Simulation summary

tetragonal Au5AgP [P4/mmm], on the lattice of MgAu5P by DFT (PBEsol) → density of states within about 0.2 eV of the Fermi level 0.333 states/eV per atom
tetragonal AmNTe [P4/nmm] by DFT-LDA → volume 18.2 Å³/atom
tetragonal Au2CeSi2 [I4/mmm] by DFT-LDA → magnetic moment 0.13 μB/atom
monoclinic HfCrNaTe4 [Cm] by DFT-LDA → magnetic moment 0.43 μB/atom
ordered PbSe0.5Te0.5, free-standing 2D crystal by vdW-DF3-opt2 (remark: doubtful) → electron effective mass 0.24 m_e
Ga2AlPTe3 [Cm], on the lattice of Ga2AlPSe3 by hybrid DFT (HSE06) → theoretical smallest direct gap 0.759 eV
monoclinic ordered In0.5Al0.5S [C2/m] by DFT-LDA (remark: doubtful: it includes the strain energy of another functional's geometry) → energy relative to the I4/mcm structure 73.37 meV/atom
trigonal Ti2Hf3Se9Te [P3m1], at 1.5 GPa by rev-vdW-DF2 → theoretical band gap 0.00 eV
tetragonal Ni9Co2As [P4/mmm], -2.4% biaxial strain in the (001) plane by DFT (PBEsol) → density of states within about 0.4 eV of the Fermi level 1.258 states/eV per atom, spin polarisation near the Fermi level -56.98 %, largest spin moment on one atom 1.687 μB, energy relative to the unstrained cell 12.45 meV/atom, mean in-plane stress, positive in tension -8.235 GPa
tetragonal Cd2Zn4Mo [I4/mmm] by DFT (PBEsol) (remark: doubtful: the average over energy may be far from the value at the Fermi level itself, and can even change the other way) → density of states within about 0.2 eV of the Fermi level 0.703 states/eV per atom
cubic Ga12Mo [Im-3] by DFT (r2SCAN) (remark: doubtful) → Poisson's ratio (Hill average) 0.230, longitudinal speed of sound in a polycrystal 4.884 km/s, transverse speed of sound in a polycrystal 2.893 km/s, elastic Debye temperature 366.1 K
trigonal Tl2S [P-3m1] by hybrid DFT (HSE06) → volume 33.4 Å³/atom [experiment: volume 28.71 Å³/atom (diffraction)]
FeTe5 [Cmmm] by DFT (PBEsol) → magnetic moment 0.27 μB/atom
orthorhombic MoW2Ta3 [Cmmm], -0.5% biaxial strain in the (100) plane by DFT (PBEsol) → volume 16.4 Å³/atom
tetragonal V5W4Nb [P4/mmm] by DFT (r2SCAN) → density 12.27 g/cm³, mean distance to the nearest neighbour 2.655 Å, lattice constant a 3.075 Å, lattice constant c 15.50 Å, mean distance from the V site to its 8 nearest neighbours 2.671 Å
orthorhombic SnZnO2 [Imma] by HSE06+D3(BJ) → theoretical band gap 2.10 eV